First-principles data

MS2 gives CaBe2Ge2 (P4/nmm) a density of states N(E) averaged over approximately EF ± 0.2 eV of 0.164 states/eV per atom.
MACE-MPA-0 (machine-learned potential) predicts that alpha-quartz GeO2 (P3221) has an atomic volume of 14.4 Å³ per atom. As measured, it has a volume of 13.54 Å³/atom (298 K, diffraction).